{"formula": "potassium germanium iodide", "sg": "R3m, No. 160", "xc": "DFT (r2SCAN)", "atomic volume [A^3/atom]": 43.9}
{"formula": "CsCl-type CuZr", "xc": "DFT-LDA", "atomic volume [A^3/atom]": 16.3}
{"formula": "potassium niobate", "sg": "P4mm, No. 99", "case": "[110] axis strained uniaxially by -2.25%", "xc": "r2SCAN+D3(BJ)-ATM", "atomic volume [A^3/atom]": 12.8, "experiment": "unstrained KNbO3 (P4mm): volume 12.98 Å³/atom (diffraction)"}
{"formula": "STe₂Zn₃", "sg": "C222, No. 21", "xc": "DFT (PBEsol)", "atomic volume [A^3/atom]": 24.7}
{"formula": "Ag2Se", "sg": "Pn-3m", "case": "at 1.5 GPa", "xc": "DFT-LDA", "atomic volume [A^3/atom]": 27.3, "experiment": "Ag2Se (P212121) at ambient pressure: volume 19.80 Å³/atom (diffraction)"}
{"formula": "LaYAl2O6", "sg": "I-42m", "case": "-0.5% biaxial strain in the (001) plane", "xc": "DFT (r2SCAN)", "atomic volume [A^3/atom]": 10.4}
{"formula": "Al₃InSb₄", "sg": "R3m, No. 160", "xc": "DFT (PBE)", "atomic volume [A^3/atom]": 31.9}
{"formula": "GeLi₆Pt₆SnZn₂", "sg": "Fmm2, No. 42", "xc": "PET-OMat-S (machine-learned potential)", "atomic volume [A^3/atom]": 14.9}
{"formula": "AsB₂N", "sg": "P3m1, No. 156", "xc": "DFT (PBEsol)", "atomic volume [A^3/atom]": 9.7}
{"formula": "MoS₂Se₂W", "sg": "P3m1, No. 156", "case": "under biaxial strain of +2.4% in the (0001) plane", "xc": "GFN1-xTB (tight binding)", "atomic volume [A^3/atom]": 19.1}
{"formula": "Ge3Si3N8", "sg": "P-6", "case": "-1% biaxial strain in the (0001) plane", "xc": "PET-OMat-S (machine-learned potential)", "atomic volume [A^3/atom]": 11.4}
{"formula": "O₆Sr₂TiZr", "sg": "P4/mmm, No. 123", "xc": "PET-MAD-S 1.6 (machine-learned potential)", "atomic volume [A^3/atom]": 13.1}
{"formula": "α-calcium", "case": "at p = 1 GPa", "xc": "DFT (PBE)", "atomic volume [A^3/atom]": 40.0, "experiment": "Ca (Fm-3m) at ambient pressure: volume 43.93 Å³/atom (298 K, diffraction)"}
{"formula": "ditantalum silicide", "sg": "I4/mcm, No. 140", "case": "under biaxial strain of +0.5% in the (001) plane", "xc": "PET-OMAD-S (machine-learned potential)", "atomic volume [A^3/atom]": 15.9}
{"formula": "Si2CGe", "sg": "P3m1", "case": "-3% biaxial strain in the (0001) plane", "xc": "GFN1-xTB (tight binding)", "atomic volume [A^3/atom]": 15.9}
{"formula": "cubic rubidium lead iodide", "sg": "Pm3̄m, No. 221", "xc": "DFT (PBE)", "atomic volume [A^3/atom]": 52.1}
{"formula": "Fe₃Na₃NiO₈", "sg": "R3̄m, No. 166", "case": "under biaxial strain of +0.8% in the (0001) plane", "xc": "CHGNet 0.3.0 (machine-learned potential)", "atomic volume [A^3/atom]": 11.4}
{"formula": "As₂BaCu₂", "sg": "C2/m, No. 12", "xc": "RPBE", "atomic volume [A^3/atom]": 22.1}
{"formula": "Ge3Sn2C3", "sg": "P3m1", "case": "+1.2% uniaxial strain along [0001]", "xc": "rev-vdW-DF2", "atomic volume [A^3/atom]": 16.6}
{"formula": "strontium stannate", "sg": "Imma, No. 74", "xc": "DFT-LDA", "atomic volume [A^3/atom]": 13.1, "experiment": "SrSnO3 (Pnma): volume 13.07 Å³/atom (diffraction)"}
{"formula": "Mo₄S₇Se", "sg": "Cm, No. 8", "case": "[010] axis strained uniaxially by +0.5%", "xc": "GFN1-xTB (tight binding)", "remark": "doubtful: it relaxed to a cell whose proportions differ from the given one's by over 8%", "atomic volume [A^3/atom]": 18.3}
{"formula": "CuSe2", "sg": "Pnnm", "case": "+0.8% biaxial strain in the (001) plane", "xc": "DFT (PBEsol)", "atomic volume [A^3/atom]": 19.0, "experiment": "unstrained CuSe2 (Pnnm): volume 20.40 Å³/atom (diffraction)"}
{"formula": "Ge₂PdPt", "sg": "Pmn2₁, No. 31", "xc": "DFT (PBEsol)", "atomic volume [A^3/atom]": 16.0}
{"formula": "Mn₅Pd₃Pt₂", "sg": "P2/m, No. 10", "case": "under biaxial strain of +3.6% in the (010) plane", "xc": "DFT (PBE)", "atomic volume [A^3/atom]": 15.8}